Calculated properties

crystal  space group  system  measured  theory  result
Ca₂MgPt₄Si₃  P-4m2  -  -  r²SCAN  volume-normalized absorption cross section of a small nanosphere in water (400–700 nm) 27 μm²/μm³; volume-normalized absorption cross section of a small nanosphere in water (700–1350 nm) 6.2 μm²/μm³
RhPTe  P213  -  -  r²SCAN  distance to the convex hull 27 meV/atom; E_coh 4.28 eV atom⁻¹; density 7.79 g/cc; formation energy with SOC -0.576 eV atom⁻¹
Cs₂CeSm₂S₆  C2/m  -  -  r2SCAN+rVV10  NN Ce–S separation 2.73 Å; NN Sm–S separation 2.80 Å; NN Cs–S separation 3.51 Å
CsNpSbO₆  Imma  -  -  r2SCAN+U  distance to the convex hull 0.0 meV/atom; density 6.36 g/cc
ScIr₂Si₂  P4/nmm  193Ir Mössbauer spectrum  -  r²SCAN  average Mössbauer isomer shift (IS) referenced to iridium metal 0.82 mm/s
RbAgZn₂Cl₆  C2/c  -  -  r2SCAN+rVV10  hole effective mass at 23° from the c axis 9.7 mₑ; hole eff. mass (b direction) 12 mₑ; hole mass along an axis tilted 3° from [101] 13 mₑ
VCoAs  P-62m  -  -  r²SCAN  V 3d orbital occupancy per atom 4.0; band center ε_3d − EF of occupied V states -2.00 eV; Co 3d orbital occupancy per atom 8.0; band center ε_3d − EF of occupied Co states -2.06 eV; As 4s orbital occupancy per atom 1.5; band center ε_4s − EF of occupied As states -12.78 eV
PdPt2B2  Cc  -  -  r²SCAN  L* (CIELAB colour) 76; CIELAB a* -2; b* (CIELAB color) 2; chroma in the CIE L*a*b* colour space 3
GeSe₂  Fdd2  -  GeSe2 (P21/c): band gap 2.5 eV (crystalline); GeSe2 (amorphous, glass): optical gap 2.24 eV (approximate)  GW (G0W0@r2SCAN)  calculated smallest direct band-gap energy Eg,dir 2.96 eV; Z factor at the valence band edge 0.75; quasi-particle pole strength at the conduction band bottom 0.78; calculated energy gap including spin-orbit interaction 2.89 eV; calculated spin-orbit-corrected direct band-gap energy 2.91 eV
Zr₂GaP  P2₁/m  -  -  r²SCAN  volume-normalized absorption cross section of a small nanosphere in water (400–700 nm) 15 μm²/μm³; volume-normalized absorption cross section of a small nanosphere in water (700–1350 nm) 5.2 μm²/μm³
Cr8Rh  I4/mmm  -  -  r²SCAN  net magnetization 0.0 μ_B/atom
FePdCl5  C2/c  -  -  r2SCAN+U+rVV10  Fe 3d orbital occupancy per atom 5.9; centre of gravity of the occupied Fe 3d states with respect to the top of the valence band -5.90 eV; Pd 4d orbital occupancy per atom 8.7; centre of gravity of the occupied Pd 4d states with respect to the top of the valence band -1.71 eV; Cl 3p orbital occupancy per atom 5.4; centre of gravity of the occupied Cl 3p states with respect to the top of the valence band -2.49 eV
Mn4Co4GeSi3  Pm  -  -  r²SCAN  magnetic polarization J 1.26 T; spin polarization P at the Fermi energy 41 %
La4SnGeO  Cmcm  -  -  r²SCAN  total spin magnetization with SOC 1.27 μB per formula unit
Na2MgSi5O12  P2/c  -  volume 10.20 Å³/atom (diffraction)  r²SCAN  atomic volume 10 Å^3/atom
TaNbIrPt  Pmmm  -  -  r²SCAN  ⟨ε2^inter⟩ (800–2500 nm) 16
RbNpTaO6  Imma  -  -  r²SCAN  me* 3.80 mₑ
SrAlH₅  Pbcm  -  -  r²SCAN  bulk modulus B0 45 GPa
Th₂CP  R-3m  -  -  r²SCAN  Th 6d projected DOS at the Fermi level (states/eV per Th atom) 0.47; Th 5f projected DOS at the Fermi level (states/eV per Th atom) 0.21; C 2p projected DOS at the Fermi level (states/eV per C atom) 0.12; P 3p projected DOS at the Fermi level (states/eV per P atom) 0.12
Zr2TiSi2  P4/mbm  -  -  r²SCAN  Zr 4d projected DOS at the Fermi level (states/eV per Zr atom) 0.44; Ti 3d projected DOS at the Fermi level (states/eV per Ti atom) 0.72; Si 3p projected DOS at the Fermi level (states/eV per Si atom) 0.067
Cs₂ThBr₄Cl₂  C2/m  -  -  r2SCAN+rVV10 shifted to the HSE06 gap  direct absorption onset at α = 1 μm⁻¹ 5.50 eV; calculated absorption edge offset above Eg 0.24 eV; direct absorption onset at α = 10 μm⁻¹ 5.74 eV; coefficient of direct absorption for 589 nm light 0.00 per μm; ideal solar cell efficiency η (thickness L = 0.5 μm, direct absorption) 0.0 %
V₂RhIr₅  Amm2  -  -  r²SCAN  mean Bader effective charge QB of V 1.38 e; mean Bader effective charge QB of Rh -0.24 e; mean Bader effective charge QB of Ir -0.50 e
Pd4Pt3Cu2  C2/m  -  -  r²SCAN  real part of the dielectric function at 633 nm -15; imaginary part of the dielectric function at 633 nm 21
A-site-ordered perovskite YCu₃Fe₄O₁₂  -  -  -  r²SCAN  average on-site plus induced spin moment μs per Fe 4.64 Bohr magnetons